Simulation summary

PET-OMat-S (machine-learned potential) run on Si8C5Ge3 (space group Cm), +2.4% uniaxial strain along [001] finished: strain energy = 4.897 meV atom⁻¹, tension-positive uniaxial stress = 4.575 GPa
DFT-PBEsol run on HfWTi2Si4 (space group Pm), -0.8% uniaxial strain along [100] finished: lattice constant a = 4.958 Å, lattice parameter b = 3.717 Å, cell parameter along the c axis = 6.458 Å, density = 7.958 g cm⁻³, mean NN distance = 2.481 Å, minimum first-shell coordination distance d_min of Si = 2.397 Å
SevenNet-0+D3(BJ) (machine-learned potential) run on orthorhombic Cu2InAlO4 (space group Imm2), biaxial ε∥ = +1%, (100) plane finished: strain energy = 2.502 meV atom⁻¹, direction-averaged in-plane stress σip (positive for tension) = 3.325 GPa
DFT-PBEsol run on rhombohedral Mg3HgSeTe3 (space group R3m) finished: hole eff. mass (directional harmonic avg.) = 0.205 mₑ
PBE+D3(BJ) run on monoclinic Sb4SSe2Te3 (space group Cm), biaxial ε∥ = -1%, (001) plane finished: volume = 28.0 Å3/atom
DFT (r2SCAN) run on rock-salt TiN, biaxial ε∥ = +3%, (001) plane finished: volume = 10.0 Å3/atom; vs expt.: unstrained TiN (Fm-3m): volume = 9.49 Å³/atom (diffraction)
PET-MAD-S 1.6+D3(BJ) (machine-learned potential) run on orthorhombic ZrTi3O8 (space group C222), biaxial ε∥ = +2.4%, (010) plane finished: volume = 12.2 Å3/atom
AM05 run on cubic perovskite PbHfO3 finished: electron effective mass = 0.27 mₑ
DFT-PBE run on W3S4Se2, two-dimensional (2D) nanosheet, +1.5% uniaxial strain along the shortest lattice vector (remark: doubtful) finished: electron affinity (EA) = 3.35 eV
DFT-PBEsol run on TiGe3O8 (space group Immm) (remark: doubtful: it includes the strain energy of another functional's geometry) finished: enthalpy of formation = -2.06 eV per atom
HSE06@PBE run on phenacite-type Ge3N4, biaxial ε∥ = -3.6%, (0001) plane finished: calculated smallest valence-to-conduction band gap at the same k-point = 4.158 eV
DFT-PBEsol run on L10 CoNi (space group P4/mmm) finished: mean density of states in a window of roughly ±0.4 eV centred on EF = 1.175 states/eV per atom, spin polarisation of the electronic states near the Fermi level = -69.96 %, maximum local spin moment = 1.641 Bohr magnetons, relative energy vs. R-3m ordering = -1.584 meV atom⁻¹; vs expt.: CoNi (alloy, Fm-3m): ordered moment = 1.8 μB (for Co, neutron diffuse scattering)
WC run on LiBeAs (space group P4/nmm), -2% uniaxial strain along [100] finished: calculated energy band gap = 0.97 eV
SevenNet-0+D3(BJ) (machine-learned potential) run on monoclinic BiSbSeTe2 (space group P21/m), biaxial ε∥ = +0.8%, (010) plane finished: volume = 31.1 Å3/atom
r²SCAN+D3(BJ) run on LiBiSCl2 (space group Cmcm) finished: enthalpy of formation = -1.32 eV per atom
PET-MAD-S 1.6 (machine-learned potential) run on cubic NbTaMo2 (space group Fm-3m) finished: volume = 16.8 Å3/atom